First-principles data

| Formula | Space group | Case | observed | Theory | Remark | Static εr |
|---|---|---|---|---|---|---|
| Al3GaP2As2 | Amm2, #38 | -0.8% axial strain in the [100] direction | - | r2SCAN+D3(BJ) | - | 10.3 |
| ZnAlSbTe | R3m, #160 | - | - | GGA-PBEsol | doubtful | 12.5 |
| zinc-blende AlAs | F-43m | -1% biaxial strain in the (111) plane | unstrained AlAs (F-43m): static permittivity 10.06 (300 K) | r2SCAN+D4 | - | 10.0 |
| BaSrO4 | Cmmm | +1% biaxial strain in the (100) plane, other dimensions held | - | r2SCAN+D4 | - | 20.2 |
| TaPO5 | P4/nmm, #129 | under 5 GPa | - | GGA-PBEsol | - | 13.6 |
| Ca3PbS4 | P4/mmm, #123 | - | - | GGA-PBEsol | doubtful | 21.0 |
| B12AsP | R3m | - | - | GGA-PBEsol | - | 8.0 |
| Na2HgSe2 | I4/mmm, #139 | +0.8% equibiaxial strain in (001) | - | r²SCAN | - | 7.2 |
| orthorhombic bismuth metasilicate | Cmc21, #36 | -2% axial strain in the [100] direction | unstrained Bi2SiO5 (orthorhombic, Cmc21): static permittivity 30 | GGA-PBEsol | - | 31.2 |
| BeAl2Te3Se | P1 | +1.5% uniaxial strain along [100] | - | GGA-PBEsol | - | 10.2 |
| GaB4As3PSb | P1, #1 | -0.8% axial strain in the [100] direction | - | GGA-PBEsol | - | 11.9 |
| Ag2CdZn3AlGaS8 | P1, #1 | - | - | r²SCAN | - | 8.5 |
| BaZnOTe | P63mc, #186 | - | - | GGA-PBEsol | - | 12.0 |
| gallia | R-3, #148 | under 9 GPa | Ga2O3 (β, monoclinic, C2/m) at ambient pressure: static permittivity 10 | GGA-PBEsol | - | 14.1 |
| SnGe2SiSe8 | P-4, #81 | - | - | GGA-PBEsol | - | 11.7 |
| rhombohedral perovskite lanthanum gallium oxide | - | +3.6% equibiaxial strain in (0001) | unstrained LaGaO3 (Pnma): static permittivity 25 (single crystal) | r²SCAN | - | 36.6 |
| K2PCl5 | I4mm, #107 | - | - | GGA-PBEsol | - | 9.7 |
| Fr2Na3I2Cl3 | Cm | - | - | r²SCAN | - | 6.2 |
| Ca2HgF6 | Immm, #71 | under biaxial strain of +2.4% in the (001) plane, other dimensions fixed | - | GGA-PBEsol | - | 11.1 |
| hexagonal delafossite ScCuO2 | - | -2% axial strain in the [1-100] direction | - | GGA-PBEsol | - | 13.3 |
| LiHg2BSe4 | I-4, #82 | - | - | GGA-PBEsol | doubtful | 17.0 |
| ZnGa2STe2Se | P1, #1 | - | - | r²SCAN | - | 10.7 |
| ZnCd3S2Te2 | Cm, #8 | - | - | r²SCAN | doubtful | 10.7 |
| Na2SnCl4F2 | C2/m, #12 | - | - | r2SCAN+D3(BJ)-ATM | - | 6.2 |
| Al2SiGeP2 | Cm, #8 | - | - | GGA-PBEsol | doubtful | 12.3 |
| CsNaCdO2 | C2/m, #12 | - | - | GGA-PBEsol | doubtful | 14.2 |
| SrTaF7 | P21/m, #11 | - | - | r2SCAN+D3(BJ)-ATM | - | 8.1 |
| YSbS3 | P21/m | - | - | r²SCAN | doubtful | 27.1 |
| CsCa2TaO5 | Immm, #71 | at the lattice parameters of RbCa2TaO5 | - | r2SCAN+D3(BJ)-ATM | - | 19.7 |
| radium telluride | Fm-3m, #225 | - | - | r²SCAN | - | 11.4 |
| Li2SrSnTe2Se2 | Fmm2, #42 | - | - | GGA-PBEsol | doubtful | 13.7 |
| wurtzite beryllia | - | +6.75% shear deformation between [1-100] and [11-20] | unstrained BeO (P63mc): static permittivity 7 (ceramic, at 10 MHz) | r²SCAN | - | 7.0 |